First-principles data

LaNiP (I41md)
functional: PBEsol
V/N: 18.4 Å³ per atom

rhombohedral ZrOHI (R-3m, #166), at 8 GPa
functional: r²SCAN+D3(BJ)
V/N: 14.3 Å³ per atom

33R-SiC (R3m), +1.5% biaxial strain in the (0001) plane
functional: MEAM (force field)
V/N: 10.6 Å³ per atom
experiment: unstrained SiC (P3m1): volume 10.34 Å³/atom (diffraction)

hexagonal InAlBaO4 (P6_3, #173)
functional: PBEsol+D3(BJ)
V/N: 16.4 Å³ per atom

tetragonal Pt4Cu (I4/m, #87), biaxial ε∥ = +0.8%, (001) plane
functional: r²SCAN
V/N: 14.7 Å³ per atom

Hf2V3Ni (R-3m)
functional: PET-OMat-S (machine-learned potential)
V/N: 15.7 Å³ per atom

tetragonal VZrSb (I4/mmm, #139)
functional: r²SCAN
V/N: 19.5 Å³ per atom

tetragonal CuYOTe (P4/nmm, #129)
functional: PBEsol
V/N: 18.0 Å³ per atom

rhombohedral TlScK2I6 (R3, #146)
functional: PET-OMAD-S (machine-learned potential)
V/N: 43.0 Å³ per atom

Y2C electride, biaxial ε∥ = +0.8%, (0001) plane
functional: LDA
V/N: 21.8 Å³ per atom
experiment: unstrained Y2C (R-3m): volume 22.71 Å³/atom (diffraction)

B20 CoSi
functional: vdW-DF2
V/N: 11.5 Å³ per atom

orthorhombic CuYBaSe3 (Cmcm, #63), biaxial ε∥ = -3%, (001) plane
functional: r²SCAN
V/N: 24.8 Å³ per atom

Mg2Cd2Se3S (Imm2)
functional: r²SCAN
V/N: 21.2 Å³ per atom

tetragonal Al4ZnIr5 (P4/mmm, #123)
functional: PET-MAD-S 1.6 (machine-learned potential)
V/N: 13.5 Å³ per atom

cubic InPd3 (Pm-3m, #221), biaxial ε∥ = -1.5%, (111) plane
functional: OFR2
V/N: 15.5 Å³ per atom

monoclinic Ga3P2Sb (Cm, #8)
functional: HISS
V/N: 22.6 Å³ per atom